DFT results

We ran PBE on half-Heusler SnPtTh and found that its V/N is 26.4 Å³/atom.

We ran r2SCAN on MnMg2BaH8 [P-3m1] and found that its V/N is 10.6 Å³/atom.

When ZnSrB2O5 [C222_1] is calculated with PBE, the V/N is 12.5 Å³/atom.

Measurements on CsLaZnTe3 (Cmcm) find a volume of 37.97 Å³/atom (153 K, diffraction). We ran r2SCAN on CsLaZnTe3 [Cmcm] and found that its V/N is 39.7 Å³/atom.

We ran r2SCAN on Ba2SrPb2O7 [Cmc21] and found that its V/N is 16.6 Å³/atom.

We ran r2SCAN on GdCmO3 [P-3m1] and found that its V/N is 14.6 Å³/atom.

Measurements on CoRb2I4 (P21/m) find a volume of 43.51 Å³/atom (diffraction). We ran r2SCAN+U on CoRb2I4 [Fd-3m] and found that its V/N is 47.0 Å³/atom.

We ran PBE on NpBaO3 [Pnma] and found that its V/N is 17.0 Å³/atom.

When UH6B [P-3m1] is calculated with PBE, the V/N is 9.4 Å³/atom.

When BeP2O4F4 [Cc] is calculated with r2SCAN+rVV10, the V/N is 13.2 Å³/atom.

When TaScC2 [P6_3/mmc] is calculated with r2SCAN, the V/N is 11.7 Å³/atom.

We ran r2SCAN+U on CoBi2O5 [Cmc2_1] and found that its V/N is 14.8 Å³/atom.

We ran r2SCAN+rVV10 on IrTeCl [P-3m1] and found that its V/N is 23.6 Å³/atom.

Experiment gives Fe3O4 (Fd-3m) a volume of 10.57 Å³/atom (diffraction). When iron(II,III) oxide [Pmma] is calculated with PBE+U, the V/N is 11.4 Å³/atom.

We ran r2SCAN on Cu4MgHo [F-43m] and found that its V/N is 15.1 Å³/atom.

We ran r2SCAN+U+rVV10 on CoK2O3 [Cmcm] and found that its V/N is 17.6 Å³/atom.

We ran r2SCAN on Ca3H4Te [P4/mmm] and found that its V/N is 16.9 Å³/atom.

We ran PBE on Mg2CaBN3 [P4/mmm] and found that its V/N is 12.5 Å³/atom.

We ran r2SCAN+rVV10 on K3SbS2F4 [P1] and found that its V/N is 21.4 Å³/atom.

Experiment gives ZnV2O6 (C2) a volume of 11.07 Å³/atom (diffraction). When zinc metavanadate [I4/mmm] is calculated with r2SCAN, the V/N is 27.0 Å³/atom.

We ran PBE on ScNaSe2 [Fd-3m] and found that its V/N is 23.1 Å³/atom.

When LaBa4SbTe4 [R3m] is calculated with r2SCAN+rVV10, the V/N is 41.4 Å³/atom.

We ran r2SCAN on GeSi2O6 [Cm] and found that its V/N is 19.0 Å³/atom.

When Ti2SbTe2 [P-3m1] is calculated with r2SCAN+rVV10, the V/N is 25.6 Å³/atom.

We ran r2SCAN on ZnPrH [P4/mmm] and found that its V/N is 17.0 Å³/atom.

Experimentally, Cs3BP2 (C2/c) has a volume of 36.78 Å³/atom (diffraction). We ran r2SCAN+rVV10 on Cs3BP2 [C2/c] and found that its V/N is 36.0 Å³/atom.

We ran r2SCAN on Cs2NiSb2 [Ibam] and found that its V/N is 41.2 Å³/atom.

We ran r2SCAN on Li3Mn2CoP3 [P4/nmm] and found that its V/N is 15.2 Å³/atom.

When Hf2NiCu [Amm2] is calculated with PBE, the V/N is 16.8 Å³/atom.

When AuAg2CsTe2 [C2/c] is calculated with r2SCAN, the V/N is 32.7 Å³/atom.

We ran r2SCAN on TlNa3SiO4 [P-1] and found that its V/N is 14.3 Å³/atom.

When Ba3Mn4Pd2As6 [I4/mmm] is calculated with r2SCAN, the V/N is 23.2 Å³/atom.